SnS2 (R-3m), at 4 GPa | r2SCAN+D3(BJ) | cell volume per atom 20.9 Å³ per atom
Mo3Cd (Pm-3n) | DFT-LDA | cell volume per atom 15.5 Å³ per atom
MgCd3Zn2Se6 (Cm), under biaxial strain of -1.5% in the (001) plane | r2SCAN meta-GGA | cell volume per atom 26.0 Å³ per atom
AlGaN2 (P3m1), -1.2% uniaxial strain along [0001] | MACE-MPA-0+D3(BJ) (machine-learned potential) | cell volume per atom 10.9 Å³ per atom
WNi5Al4 (P4/mmm), under biaxial strain of -3% in the (001) plane | DFT (PBEsol) | cell volume per atom 11.8 Å³ per atom
PbHgZn2Te4 (P3m1) | DFT-LDA | cell volume per atom 32.0 Å³ per atom
Ca2TiSnPN3 (Pm), under biaxial strain of -1.2% in the (001) plane | r2SCAN meta-GGA | cell volume per atom 14.7 Å³ per atom
full-Heusler MnCo2Sn | DFT (PBEsol) | cell volume per atom 12.8 Å³ per atom [measured: volume = 13.57 Å³/atom (diffraction)]
BaCaCu8P4 (C2/m) | DFT (PBEsol) | cell volume per atom 15.8 Å³ per atom
In4NSb3 (R3m) | HSE06 hybrid DFT | cell volume per atom 29.9 Å³ per atom
In8Ge3 (C2/m), under biaxial strain of +3.6% in the (001) plane | DFT (PBEsol) | cell volume per atom 23.4 Å³ per atom
SrNiSO6 (P312), under biaxial strain of +0.5% in the (0001) plane | DFT (PBEsol) | cell volume per atom 11.5 Å³ per atom
MgPt2Al (P4/mmm), +1% uniaxial strain along [001] | PET-OMAD-S (machine-learned potential) | cell volume per atom 14.9 Å³ per atom
IrCuAl2 (Cmme), [010] axis strained uniaxially by -1.6% | HSE06 hybrid DFT | cell volume per atom 13.2 Å³ per atom
CdGd3O (R-3m) | DFT (PBEsol) | cell volume per atom 21.7 Å³ per atom
AgFe2SbTe4 (Aem2), under biaxial strain of +2.4% in the (001) plane | SevenNet-0 (machine-learned potential) | cell volume per atom 31.3 Å³ per atom
CeCoSi2 (Cmcm) | r2SCAN meta-GGA | cell volume per atom 16.6 Å³ per atom
Ge2Bi2S2Te3 (R3m) | r2SCAN+rVV10 | cell volume per atom 28.3 Å³ per atom
HfPtCuIn (F-43m) | vdW-DF3-opt2 | cell volume per atom 16.9 Å³ per atom
Hf2Zn3Si (Fmmm) | r2SCAN meta-GGA | cell volume per atom 16.1 Å³ per atom
Ga2Al2B3As7 (R3m) | r2SCAN meta-GGA | cell volume per atom 18.9 Å³ per atom
full-Heusler FeCo2Ga, pressurized to 6 GPa | DFT (PBEsol) | cell volume per atom 10.9 Å³ per atom [measured: FeCo2Ga (Fm-3m) at ambient pressure: volume = 11.80 Å³/atom (diffraction)]
WSeTe (P-3m1) | rev-vdW-DF2 | cell volume per atom 22.9 Å³ per atom
Pb3SeTe2 (P-3m1) | DFT-LDA | cell volume per atom 30.6 Å³ per atom